Computed values

cubic K3Sb (space group Fm-3m) | DFT-LDA | volume 34.3 Å³ per atom; vs measured: volume = 38.29 Å³/atom (diffraction)
AuH4CoO4 (space group No. 2) | rVV10 | volume 10.0 Å³ per atom
zinc-blende GaP (space group F-43m) | PBE+D3(BJ) | volume 20.4 Å³ per atom; vs measured: volume = 20.24 Å³/atom (diffraction)
TaNbW2Se6S2 (space group No. 6) | GFN1-xTB (tight binding) | volume 17.9 Å³ per atom